Calculated properties

We ran DFT (r2SCAN) on RuSn (Pm-3m) and found that its B0 is 192 GPa.
When Rb2NbF6 (P-3m1) is calculated with DFT (r2SCAN), the B0 is 30 GPa.
We ran DFT (r2SCAN) on spinel Ho2CdS4 and found that its B0 is 70 GPa.
Experimentally, Ca2SiO4 (P21/c) has a bulk modulus of 103 GPa (powder). We ran DFT (r2SCAN) on gamma-Ca2SiO4 (Pnma) and found that its B0 is 99 GPa.
When C49 HfSi2 (Cmcm) is calculated with DFT (PBEsol), the B0 is 140 GPa.
When La3RuGe3 (C2/m) is calculated with DFT (r2SCAN), the B0 is 69 GPa.
When Ba4Bi3 (I-43d) is calculated with r2SCAN+rVV10, the B0 is 28 GPa.
We ran r2SCAN+rVV10 on Y2TeSe2 (Pnma) and found that its B0 is 64 GPa.
We ran r2SCAN+rVV10 on AgZnGaSe3 (C2221) and found that its B0 is 64 GPa.
We ran DFT (r2SCAN) on Ti2CO (I41/amd) and found that its B0 is 239 GPa.
We ran DFT (r2SCAN) on Zr6ON5 (C2/m) and found that its B0 is 248 GPa.
We ran DFT (r2SCAN) on LaY2Ga4 (Immm) and found that its B0 is 72 GPa.
We ran r2SCAN+rVV10 on Sc3GeTe2 (Immm) and found that its B0 is 72 GPa.
When CdI2-type GeI2 (P-3m1) is calculated with r2SCAN+U+rVV10, the B0 is 18 GPa.
When GaAl7Ta16O48 (Fmmm) is calculated with DFT (r2SCAN), the B0 is 254 GPa.
When AgMg2F5 (Cmcm) is calculated with DFT (r2SCAN), the B0 is 77 GPa.